Computed values

Within GGA-PBEsol, Y3Fe2 in P63/m (remark: doubtful) is found to have a magnetic moment of 0.11 μB/atom. The (010) face of KY2AgO4 in No. 12 (3.4 Å thick layer) was studied in GGA-PBEsol, where its ionization potential equals 3.84 eV. A neutral missing In atom (V_In) in Cu2InGaO4 in No. 164 (32-atom cell, chemical potentials of the pure elements) was studied in GGA-PBEsol, where its formation enthalpy equals 5.58 eV. In experiments on Al2Cu (I4/mcm), the volume is 14.96 Å³/atom (diffraction). Within GGA-PBE, theta-Al2Cu in I4/mcm is found to have a volume per atom of 14.9 Å^3/atom.